Calculations on a two-dimensional crystal of Sb<sub>2</sub>Te<sub>3</sub> (biaxial in-plane strain ε = -1%) with PET-MAD-S 1.6 (machine-learned potential) (remark: without LO-TO splitting) yield a highest zone-center phonon frequency of 183 cm⁻¹.

Calculations on InAlGaSb3 (Cm) with PET-MAD-S 1.6 (machine-learned potential) (remark: without LO-TO splitting) yield a highest zone-center phonon frequency of 314 cm⁻¹.

With DFT (PBEsol), we obtain for Hg2Cd2S3Se (P3m1) (remark: without LO-TO splitting) a highest zone-center phonon frequency of 282 cm⁻¹.

In experiments on CuS (P63/mmc), the highest zone-centre phonon is 475 cm⁻¹ (film, Raman spectroscopy). Calculations on CuS (P4<sub>2</sub>/mmc, tetragonal) with DFT (PBE) (remark: without LO-TO splitting) yield a highest zone-center phonon frequency of 330 cm⁻¹.

With DFT (PBEsol), we obtain for K2ClBr (R-3m) (+1% biaxial strain in the (0001) plane) (remark: without LO-TO splitting) a highest zone-center phonon frequency of 145 cm⁻¹.

Measurements on Co2NiS4 (Fd-3m) find a highest zone-centre phonon of 373 cm⁻¹ (nanostructure, Raman in argon). Calculations on Co<sub>2</sub>NiS<sub>4</sub> (C2/m, monoclinic) with revPBE (remark: without LO-TO splitting) yield a highest zone-center phonon frequency of 370 cm⁻¹.

Calculations on Ru<sub>2</sub>TaTi (Fm-3m, cubic) with revPBE (remark: without LO-TO splitting) yield a highest zone-center phonon frequency of 214 cm⁻¹.

Calculations on ZnCdSSe (P3m1, trigonal) (-0.8% [0001] uniaxial strain) with Stillinger-Weber (force field) (remark: without LO-TO splitting) yield a highest zone-center phonon frequency of 426 cm⁻¹.

Calculations on SnTi<sub>2</sub>GeO<sub>8</sub> (Cmm2, orthorhombic) with MACE-MPA-0 (machine-learned potential) (remark: without LO-TO splitting) yield a highest zone-center phonon frequency of 761 cm⁻¹.

Calculations on hcp Re (P6<sub>3</sub>/mmc, hexagonal) ((11-20)-plane biaxial strain: +1%) with DFT (PBE) (remark: without LO-TO splitting) yield a highest zone-center phonon frequency of 113 cm⁻¹.

With DFT (PBEsol), we obtain for LiInO (P4/mmm, tetragonal) ((001)-plane biaxial strain: -0.75%) (remark: without LO-TO splitting) a highest zone-center phonon frequency of 371 cm⁻¹.

With RPBE, we obtain for InYN<sub>2</sub> (P3m1, trigonal) (remark: without LO-TO splitting) a highest zone-center phonon frequency of 509 cm⁻¹.

Calculations on SnCdO<sub>2</sub> (P4mm, tetragonal) (pressurized to 0.5 GPa) with rev-vdW-DF2 (remark: without LO-TO splitting) yield a highest zone-center phonon frequency of 467 cm⁻¹.

Calculations on cubic HgF<sub>2</sub> with DFT (PBE) (remark: without LO-TO splitting) yield a highest zone-center phonon frequency of 217 cm⁻¹.

Calculations on ZrLi<sub>2</sub>TeO<sub>6</sub> (R3, rhombohedral) with DFT (PBE) (remark: without LO-TO splitting) yield a highest zone-center phonon frequency of 767 cm⁻¹.

With r2SCAN meta-GGA, we obtain for PdSr<sub>2</sub>O<sub>3</sub> (Immm, orthorhombic) ((001)-plane biaxial strain: +3.6%) (remark: without LO-TO splitting) a highest zone-center phonon frequency of 568 cm⁻¹.

Calculations on PtCo<sub>2</sub>Fe (Cm, monoclinic) with EAM (force field) (remark: without LO-TO splitting) yield a highest zone-center phonon frequency of 288 cm⁻¹.

Calculations on Ti<sub>2</sub>ZrHfO<sub>8</sub> (Pmm2, orthorhombic) (+3.6% [001] uniaxial strain) with DFT (PBEsol) (remark: without LO-TO splitting) yield a highest zone-center phonon frequency of 692 cm⁻¹.

Experiment gives AlN (F-43m) a highest zone-centre phonon of 646 cm⁻¹ (film, infrared spectroscopic ellipsometry). Calculations on AlN (Fm-3m) with r2SCAN meta-GGA (remark: without LO-TO splitting) yield a highest zone-center phonon frequency of 475 cm⁻¹.

With DFT (PBEsol), we obtain for α-AlPO<sub>4</sub> (remark: without LO-TO splitting) a highest zone-center phonon frequency of 1199 cm⁻¹.

When unstrained BN (hexagonal layered (h-BN), P63/mmc) is measured, the highest zone-centre phonon is 1365 cm⁻¹ (powder, Raman spectroscopy). With rev-vdW-DF2, we obtain for BN (Fmm2) (-1.2% uniaxial strain along [100]) (remark: without LO-TO splitting) a highest zone-center phonon frequency of 1376 cm⁻¹.

With SevenNet-0 (machine-learned potential), we obtain for RuCo<sub>2</sub>Nb (P4/mmm, tetragonal) (remark: without LO-TO splitting) a highest zone-center phonon frequency of 199 cm⁻¹.

When GaSe (P63/mmc) is measured, the highest zone-centre phonon is 306.4 cm⁻¹ (hexagonal layered (beta), single crystal, Raman scattering). Calculations on β-GaSe with PBE+D3(BJ) (remark: without LO-TO splitting) yield a highest zone-center phonon frequency of 310 cm⁻¹.

With DFT (PBE), we obtain for CdZnSe2 (P3m1) (on the lattice of CdZnS2) (remark: without LO-TO splitting) a highest zone-center phonon frequency of 267 cm⁻¹.

Calculations on TaZnLaSrO<sub>6</sub> (F-43m, cubic) with MACE-MPA-0+D3(BJ) (machine-learned potential) (remark: without LO-TO splitting) yield a highest zone-center phonon frequency of 854 cm⁻¹.

Calculations on Sc<sub>3</sub>SbSe<sub>3</sub>Te<sub>3</sub> (Pm, monoclinic) with r²SCAN+rVV10 (remark: without LO-TO splitting) yield a highest zone-center phonon frequency of 269 cm⁻¹.

With PET-OMat-S (machine-learned potential), we obtain for VW<sub>2</sub>N<sub>3</sub> (Pmn2<sub>1</sub>, orthorhombic) (remark: without LO-TO splitting) a highest zone-center phonon frequency of 689 cm⁻¹.

With SevenNet-l3i5 (machine-learned potential), we obtain for TiTaCSn (P3m1, trigonal) (remark: without LO-TO splitting) a highest zone-center phonon frequency of 704 cm⁻¹.

With DFT (PBEsol), we obtain for TiSiC<sub>2</sub> (P3m1, trigonal) (+1% [0001] uniaxial strain) (remark: without LO-TO splitting) a highest zone-center phonon frequency of 719 cm⁻¹.

In the lab, CsF (Fm-3m) shows a highest zone-centre phonon of 127 cm⁻¹ (film, far-infrared transmission). With r2SCAN meta-GGA, we obtain for rock-salt CsF (remark: without LO-TO splitting) a highest zone-center phonon frequency of 127 cm⁻¹.

With DFT (PBEsol), we obtain for NaVO2S (P4/mmm) (remark: without LO-TO splitting) a highest zone-center phonon frequency of 461 cm⁻¹.

Calculations on CrW<sub>2</sub>O<sub>9</sub> (Cmmm, orthorhombic) with PET-OMat-S (machine-learned potential) (remark: without LO-TO splitting) yield a highest zone-center phonon frequency of 871 cm⁻¹.